Q: What does WC give for CaIn$_{2}$As$_{2}$ (R-3m, No. 166)?
A: The V/N is 26.7 Å3/atom.

Task: estimate the optB88-vdW+U result for Pb2CoZnO2Se2 (P3m1) (remark: not the ground state).
Answer: net spin moment 0.38 μ_B/atom

Q: What does DFT (PBEsol) give for ScSbO$_{3}$ (C2/m, No. 12) (remark: without LO-TO splitting)?
A: The top zone-centre optical mode is 566 cm^-1.

Task: estimate the hybrid DFT (HSE06) result for Sn2PbSi (P3m1) (at 1.5 GPa).
Answer: min. optical phonon freq. at Γ (imag. as negative) 22.63 cm^-1

Task: estimate the hybrid DFT (HSE06) result for ReB2-type RuB$_{2}$ (P6$_{3}$/mmc, No. 194) (+2% uniaxial strain along [0001], other dimensions held).
Answer: min. optical phonon freq. at Γ (imag. as negative) 177.1 cm^-1

Q: What does DFT (PBEsol) give for RbNa2H3 (Immm) (+1.5% uniaxial strain along [001], other dimensions held) (remark: without LO-TO splitting)?
A: The top zone-centre optical mode is 852 cm^-1.

Q: What does DD-RSH-CAM+SOC give for SrPbCl$_{4}$ (P4/mmm, No. 123) (on the lattice of BaPbCl4)?
A: The computed smallest direct gap is 5.758 eV.

Task: estimate the DFT (r2SCAN) result for PbZn$_{2}$HgSe$_{2}$Te$_{2}$ (Cm, No. 8).
Answer: bulk modulus K 30 GPa

Task: estimate the DFT (PBEsol) result for ZrTiNb$_{2}$N$_{2}$ (Pm, No. 6).
Answer: min. optical phonon freq. at Γ (imag. as negative) 148.8 cm^-1, electron-phonon coupling parameter 0.296 and electron mean free path at 300 K 6.269 nm

Q: What does DFT (r2SCAN) give for Zn$_{2}$SSe (P-4m2, No. 115) (+2.4% biaxial strain in the (001) plane)?
A: The out-of-plane strain normal to (001) is -2.921 %.

Task: estimate the hybrid DFT (HSE06) result for CsSnGaF6 (P1).
Answer: effective mass of electrons 0.85 mₑ

Experiment gives unstrained Fe3Pt (Pm-3m) an ordered moment of 2.7 μB (for Fe).
Q: What does r2SCAN+rVV10 give for L12 Fe3Pt (Pm-3m) (-2.4% biaxial strain in the (110) plane)?
A: The N(E) within ~0.2 eV of E$_{F}$ is 0.734 states/eV per atom, the ⟨v$_{F}$⟩ is 3.599 10⁵ m/s, the spin polarization ratio near the Fermi energy is -68.57 %, the highest spin moment of any atom is 3.073 μ_B, the E$_{strained}$ − E$_{unstrained}$ is 0.450 meV atom⁻¹ and the half-trace of the in-plane stress tensor (compression negative) is -3.024 GPa.